zinc blende ZnS by PET-MAD-S 1.6 (machine-learned potential) -> κl,avg (300 K) 45.92 W/(m·K), average lattice thermal conductivity of the isotopically pure crystal at room temperature 52.87 W/(m·K) [measured: thermal conductivity = 26.4 W/(m K) (zincblende, 273 K, mineral)]
KCsMg2P2 in P4mm by PET-OMat-S (machine-learned potential) -> κl,avg (300 K) 2.359 W/(m·K), lattice thermal conductivity perpendicular to the c axis at room temperature 3.198 W/(m·K), phonon thermal conductivity along the c-axis at room temperature 0.680 W/(m·K), average lattice thermal conductivity of the isotopically pure crystal at room temperature 2.379 W/(m·K)
tetragonal AuAlSe2 in P42/m, No. 84 by DFT-r2SCAN (remark: doubtful) -> κl,avg (300 K) 2.602 W/(m·K), lattice thermal conductivity perpendicular to the c axis at room temperature 1.385 W/(m·K), phonon thermal conductivity along the c-axis at room temperature 5.036 W/(m·K), average lattice thermal conductivity of the isotopically pure crystal at room temperature 2.625 W/(m·K)
tetragonal ordered Zn0.5Cd0.5O in P-4m2, No. 115 by DFT-r2SCAN (remark: doubtful: two programs disagree under PBEsol) -> κl,avg (300 K) 17.88 W/(m·K), lattice thermal conductivity perpendicular to the c axis at room temperature 20.01 W/(m·K), phonon thermal conductivity along the c-axis at room temperature 13.61 W/(m·K), average lattice thermal conductivity of the isotopically pure crystal at room temperature 18.93 W/(m·K)
zinc blende ZnTe, ε_biax = +0.75% in the (111) plane by DFT-r2SCAN -> κl,avg (300 K) 18.73 W/(m·K), lattice thermal conductivity perpendicular to the c axis at room temperature 18.18 W/(m·K), phonon thermal conductivity along the c-axis at room temperature 19.85 W/(m·K), average lattice thermal conductivity of the isotopically pure crystal at room temperature 19.54 W/(m·K) [measured: unstrained ZnTe (F-43m): thermal conductivity = 18 W/(m K) (300 K); unstrained ZnTe (cubic, F-43m): thermal conductivity = 0.18 W/(cm K) (300 K)]
InAl3N4 in Pmm2 by PET-OMAD-S+D3(BJ) (machine-learned potential) -> κl,avg (300 K) 79.24 W/(m·K), average lattice thermal conductivity of the isotopically pure crystal at room temperature 79.54 W/(m·K)
tetragonal ordered Mg0.5Zn0.5O in P4/nmm, No. 129, -1.5% strain applied along the [100] axis by PET-OMAD-S (machine-learned potential) -> κl,avg (300 K) 10.46 W/(m·K), lattice thermal conductivity perpendicular to the c axis at room temperature 11.28 W/(m·K), phonon thermal conductivity along the c-axis at room temperature 8.811 W/(m·K), average lattice thermal conductivity of the isotopically pure crystal at room temperature 10.69 W/(m·K)
zinc blende ZnSe by PET-MAD-S 1.6+D3(BJ) (machine-learned potential) -> κl,avg (300 K) 22.45 W/(m·K), average lattice thermal conductivity of the isotopically pure crystal at room temperature 23.86 W/(m·K) [measured: thermal conductivity = 18 W/(m K) (polycrystal, CVD)]
cubic InN in F-43m, No. 216 by PET-MAD-S 1.6 (machine-learned potential) -> κl,avg (300 K) 111.2 W/(m·K), average lattice thermal conductivity of the isotopically pure crystal at room temperature 112.5 W/(m·K) [measured: InN (wurtzite, P63mc): thermal conductivity = 1 W/(cm K) (300 K)]
rhombohedral BaTiO3 in R3m, No. 160 by PET-OMat-S (machine-learned potential) -> κl,avg (300 K) 6.364 W/(m·K), lattice thermal conductivity perpendicular to the c axis at room temperature 6.584 W/(m·K), phonon thermal conductivity along the c-axis at room temperature 5.923 W/(m·K), average lattice thermal conductivity of the isotopically pure crystal at room temperature 6.386 W/(m·K) [measured: BaTiO3 (P4mm): thermal conductivity = 6.2 W/(m K) (300 K), thermal conductivity = 5 W/(m K) (single crystal, in the basal plane, 300 K, steady state), thermal conductivity = 4 W/(m K) (along c, 300 K, steady state)]
trigonal CaMg2As2 in P-3m1, No. 164 by DFT-r2SCAN -> κl,avg (300 K) 7.228 W/(m·K), lattice thermal conductivity perpendicular to the c axis at room temperature 7.742 W/(m·K), phonon thermal conductivity along the c-axis at room temperature 6.200 W/(m·K), average lattice thermal conductivity of the isotopically pure crystal at room temperature 7.343 W/(m·K)
Hg4Te3Se in P-43m by DFT-PBEsol (remark: metallic, and in good metals electrons carry most of the heat; the lattice part leaves out scattering by electrons, so may be too high) -> κl,avg (300 K) 0.821 W/(m·K), average lattice thermal conductivity of the isotopically pure crystal at room temperature 0.822 W/(m·K)
tetragonal Al2CO in P-4m2, No. 115, ε_biax = -2% in the (001) plane by PET-OMAD-S (machine-learned potential) -> κl,avg (300 K) 53.94 W/(m·K), lattice thermal conductivity perpendicular to the c axis at room temperature 58.92 W/(m·K), phonon thermal conductivity along the c-axis at room temperature 43.99 W/(m·K), average lattice thermal conductivity of the isotopically pure crystal at room temperature 54.05 W/(m·K)
rock-salt SrTe in Fm-3m by DFT-r2SCAN -> κl,avg (300 K) 10.14 W/(m·K), average lattice thermal conductivity of the isotopically pure crystal at room temperature 10.55 W/(m·K)
tetragonal ordered LiMg0.5Zn0.5As in P-4m2, No. 115, (1,1) superlattice by PET-OMat-S (machine-learned potential) -> κl,avg (300 K) 4.126 W/(m·K), lattice thermal conductivity perpendicular to the c axis at room temperature 4.481 W/(m·K), phonon thermal conductivity along the c-axis at room temperature 3.417 W/(m·K), average lattice thermal conductivity of the isotopically pure crystal at room temperature 4.236 W/(m·K)
CuPt-ordered Ga0.5Al0.5As by PET-OMat-S (machine-learned potential) -> κl,avg (300 K) 33.93 W/(m·K), lattice thermal conductivity perpendicular to the c axis at room temperature 35.81 W/(m·K), phonon thermal conductivity along the c-axis at room temperature 30.17 W/(m·K), average lattice thermal conductivity of the isotopically pure crystal at room temperature 34.43 W/(m·K) [measured: Ga0.5Al0.5As (alloy, F-43m): thermal conductivity = 11 W/(m K) (alloy)]